Q: What does DFT (PBE) give for TiSiC2 (P3m1) (ε_[0001] = +0.5%, uniaxial)?
A: The mean atomic volume is 11.9 Å^3/atom.

Task: estimate the PET-OMat-S (machine-learned potential) result for YScSb4 (yttrium scandium antimonide) (Amm2).
Answer: mean atomic volume 26.0 Å^3/atom

Q: What does WC give for the Ni-Pd-Sn compound Ni2PdSn (F-43m)?
A: The mean atomic volume is 13.9 Å^3/atom.

Q: What does SevenNet-0 (machine-learned potential) give for Ga3PAs2 (P3m1) (-1.5% (0001) biaxial strain)?
A: The mean atomic volume is 22.3 Å^3/atom.

Task: estimate the GLLB-SC result for cesium silver antimony chloride double perovskite (Fm-3m).
Answer: computed Eg 2.29 eV

Task: estimate the DFT-LDA result for HgCd2S2Se (P3m1).
Answer: arithmetic mean of the Voigt and Reuss shear moduli 16.50 GPa, E_VRH 45.42 GPa, elastic stiffness c11 89.42 GPa, elastic stiffness c12 50.84 GPa, elastic stiffness c13 44.09 GPa and elastic stiffness c33 93.85 GPa

Task: estimate the SCAN result for InGa4P5 (indium gallium phosphide) (R3m) (1 GPa).
Answer: mean atomic volume 21.0 Å^3/atom

Q: What does DFT (PBE) give for Mg2GeSiO6 (Cc) (under uniaxial strain of +3.6% in the [010] direction, other dimensions fixed)?
A: The computed Eg is 3.34 eV.

Q: What does Tersoff (force field) give for 2H-silicon carbide (P63mc)?
A: The mean atomic volume is 9.8 Å^3/atom.
In experiments on it, the volume is 10.34 Å³/atom (diffraction).

Q: What does DFT-LDA give for Sr2HfGeO6 (Fm-3m) (remark: doubtful: it includes the strain energy of another functional's geometry)?
A: The E_form is -3.27 eV per atom.

Q: What does GFN1-xTB (tight binding) give for In2PAs (Cm) (under uniaxial strain of +2% in the [100] direction, other dimensions fixed)?
A: The strain energy Es is 3.042 meV per atom and the σ_uniaxial (tensile > 0) is 1.780 GPa.

Q: What does DFT (PBEsol) give for BaGdSi4 (barium gadolinium silicide) (Immm)?
A: The net magnetic moment μ is 1.15 μB/atom.

Task: estimate the DFT-LDA result for Mg2Br3I (P3m1).
Answer: direction-averaged hole mass mh (harmonic mean) 0.564 m_0

Q: What does PET-OMat-S (machine-learned potential) give for Ce3HfO8 (P4/mmm) (at 4.5 GPa)?
A: The mean atomic volume is 12.6 Å^3/atom.

Task: estimate the DFT (PBEsol) result for PbSi2CGe2 (P3m1) (remark: doubtful: it includes the strain energy of another functional's geometry).
Answer: E_form 0.55 eV per atom

Task: estimate the revPBE result for Ba2TiPbO6 (Fm-3m).
Answer: computed direct band gap 1.292 eV